Computed values

HSE03+SOC predicts that ordered CdS<sub>0.2</sub>Te<sub>0.8</sub> (#160) (same cell size and shape as Hg<sub>5</sub>STe<sub>4</sub>) has a calculated min. direct gap of 0.651 eV.
DFT-PBEsol gives zincblende ZnTe an average volume per atom of 27.9 Å^3/atom. Experimentally, it has a volume of 28.22 Å³/atom (diffraction).